| crystal | space group | case | theory | remark | result | lab value |
|---|---|---|---|---|---|---|
| Ag₅Se | P6̄2m, #189 | Vac_Se×, calculated in a cell of 36 atoms | DFT (PBEsol) | - | near-Fermi-level density of states (DOS, window half-width ≈ 0.4 eV) 0.211 states/eV per atom | - |
| ZrPS | C2/m | Se substituting for S, 1 in 10 | DFT (PBEsol) | - | substitution energy E_sub 0.58 eV | - |
| InVTiC | P6₃mc, #186 | - | r2SCAN meta-GGA | - | formation energy -0.64 eV/atom | - |
| Pd₂LaGeSb | Cmme, #67 | Pb_Ge, 1 out of 6 | DFT (PBEsol) | - | near-Fermi-level density of states (DOS, window half-width ≈ 0.4 eV) 0.440 states/eV per atom | - |
| Mg3Pd4Al | I4/mmm | - | mBEEF | - | near-Fermi-level density of states (DOS, window half-width ≈ 0.4 eV) 0.376 states/eV per atom | - |
| (0001)-oriented ZnCu₂Mg₄ surface | R3̄m, #166 | slab thickness = 21.1 Å | r²SCAN+D3(BJ)-ATM | - | surface formation energy 1.04 J/m^2 | - |
| AlGaSSe₂ | Cc, #9 | - | PBEsol+D3(BJ) | - | average electron effective mass 0.23 m_0 | - |
| (100)-oriented GaInSb₂ surface | Pmn2₁, #31 | slab thickness = 11.1 Å | r2SCAN meta-GGA | - | mean nearest-neighbour distance 2.694 Å; z_max − z_min of the slab's atomic positions 9.729 Å; closest atom–atom distance 2.627 Å | - |
| CoRh₃ | P6₃/mmc, #194 | Vac_Co×, Co-rich case, periodic cell with 24 atoms | DFT (PBEsol) | - | E_f 1.75 eV | - |
| Sc₄Ba₃O₉ | R3̄m, #166 | Mn_Sc (site 2 of 2), 1 out of 12 | DFT (PBEsol) | - | substitution energy E_sub 4.92 eV | - |
| CoPt3 | Pm-3m | Nb substituting for Co, 11.1% Nb | PBEsol+DMFT | - | maximum long-time d-shell magnetic moment in the paramagnetic phase 1.677 μB; maximum short-time (τ = 0) d-shell moment 1.933 μB | - |
| strontium pyroantimonate | Imma, #74 | Vac_O× (site 1 of 3), calculated in a cell of 44 atoms | DFT (PBEsol) | - | theoretical largest eigenvalue gap in the neighborhood of the Fermi level 0.914 eV; theoretical occupied-unoccupied gap 0.914 eV | Sr2Sb2O7 (Imma): optical gap 4.3 eV (from a Tauc plot, at an unstated temperature, by diffuse reflectance, on a powder) |
| Ta8Ag | I4/mmm | - | DFT (PBEsol) | - | near-Fermi-level density of states (DOS, window half-width ≈ 0.2 eV) 0.880 states/eV per atom; modulus of rigidity (Hill average) 64.84 GPa; Hill-averaged Young's modulus 175.7 GPa; C11 253.7 GPa; C12 187.3 GPa; C13 164.4 GPa | - |
| Ag₃Au₂La₃ | P31m, #157 | Cu_Au, 1 out of 6 | r²SCAN+SOC | - | near-Fermi-level density of states (DOS, window half-width ≈ 0.4 eV) 0.722 states/eV per atom | - |
| IrRuBaGe₂ | I4̄m2, #119 | Vac_Ru×, calculated in a cell of 25 atoms | HSE12s | - | near-Fermi-level density of states (DOS, window half-width ≈ 0.4 eV) 0.348 states/eV per atom | - |
| AgAuF₅ | C2/c, #15 | Cd_Ag, 1 out of 4 | MS-B86bl | doubtful: it includes the strain energy of another functional's geometry | substitution energy E_sub -3.24 eV | - |
| phi-Al₁₀Mn₃ | - | Co_Mn, 1 out of 6 | r2SCAN meta-GGA | - | lattice parameter a 7.494 Å; lattice constant c 7.789 Å; avg. dopant–NN distance (12 neighbors) 2.607 Å; lattice volume change on a per-atom basis -0.969 % | - |
| AlAg₃ | C2/c, #15 | Vac_Ag× (next to 9 Ag and 3 Al), Ag-rich case, periodic cell with 32 atoms | PET-OMAD-S (machine-learned potential) | - | E_f 0.81 eV | - |
| zinc molybdate | P2/c, #13 | - | HISS | - | theoretical largest eigenvalue gap in the neighborhood of the Fermi level 4.505 eV; theoretical occupied-unoccupied gap 4.505 eV | band gap 3.17 eV (powder, diffuse reflectance) |
| (001)-oriented Zr₂O surface | P4₂/mnm, #136 | slab thickness = 6.5 Å | DFT (PBEsol) | - | surface formation energy 1.97 J/m^2 | - |
| In₄CuPd | P4/mmm, #123 | - | PET-OMat-S (machine-learned potential) | - | K0 62 GPa | - |
| Ba2Au2SnAs | P-6m2 | Ga substituting for As, 1 in 4 | vdW-DF3-opt2 | - | near-Fermi-level density of states (DOS, window half-width ≈ 0.4 eV) 0.593 states/eV per atom | - |
| (110)-oriented Nb₄Ta₃ surface | I4/mmm, #139 | slab thickness = 7.0 Å | r2SCAN meta-GGA | - | near-Fermi-level density of states (DOS, window half-width ≈ 0.2 eV) 1.196 states/eV per atom | - |
| TaPt2S5Te | Cm | - | DFT (PBEsol) | doubtful: it includes the strain energy of another functional's geometry | formation energy -0.50 eV/atom | - |
| (010)-oriented CrIn₂TeO₈ surface | Cmmm, #65 | slab thickness = 6.9 Å | r2SCAN meta-GGA | - | surface formation energy 0.60 J/m^2 | - |
| (112̄0)-oriented YLaO₂ surface | R3̄m, #166 | slab thickness = 13.4 Å | r2SCAN meta-GGA | - | surface formation energy 0.88 J/m^2 | - |
| Co₂MoTi₃SiGe₂ | Pm, #6 | - | r2SCAN meta-GGA | - | near-Fermi-level density of states (DOS, window half-width ≈ 0.4 eV) 0.558 states/eV per atom | - |
| InPt₂Np₂ | P4/mbm, #127 | - | DFT-LDA | not the ground state | near-Fermi-level density of states (DOS, window half-width ≈ 0.2 eV) 3.430 states/eV per atom; electron spin polarization in an energy window around EF 81.53 %; largest on-site spin moment 3.239 μB | - |
| Y₃Si₄ | Cmcm, #63 | - | r2SCAN meta-GGA | - | K0 79 GPa | - |
| InYb₃C | Pm3̄m, #221 | Sn_In, 1 out of 8 | BEEF-vdW | - | near-Fermi-level density of states (DOS, window half-width ≈ 0.4 eV) 1.279 states/eV per atom | - |
| (112̄0)-oriented Al₂PSb surface | R3m, #160 | slab thickness = 10.3 Å | HSEsol | - | electron affinity 4.39 eV | - |
| ThBrCl | P2₁/m, #11 | - | DFT-LDA | - | theoretical band gap 0.00 eV | - |